{"formula": "intermetallic MgPt2Zn2Ga2", "sg": "R-3m, no. 166", "xc": "DFT-r2SCAN", "phonon-limited basal-plane resistivity at 300 K [uOhm cm]": 6.274, "phonon-limited electrical resistivity ρ_c at 300 K [uOhm cm]": 34.44, "electron-phonon interaction constant lambda": 0.358, "electron mean free path at 300 K [nm]": 14.95}
{"formula": "β-trilithium antimonide", "case": "+3% biaxial strain in the (001) plane", "experiment": "Li3Sb (Fm-3m): smallest direct gap 3.1 eV (film, optical)", "xc": "PBE0", "theoretical smallest valence-to-conduction band gap at the same k-point [eV]": 3.401}
{"formula": "Al2As7B3Ga2", "sg": "I-4m2, no. 119", "xc": "PET-OMAD-S (machine-learned potential)", "polycrystalline shear modulus in the Voigt-Reuss-Hill approximation [GPa]": 51.53, "VRH-averaged elastic modulus E [GPa]": 129.2, "elastic stiffness coefficient c11 [GPa]": 162.6, "elastic stiffness coefficient c12 [GPa]": 32.86, "elastic stiffness coefficient c13 [GPa]": 61.53, "elastic stiffness coefficient c33 [GPa]": 151.0}
{"formula": "cesium strontium hydride Cs2SrH4", "sg": "I4/mmm, no. 139", "xc": "DD-r²SCANH", "theoretical bandgap [eV]": 5.41}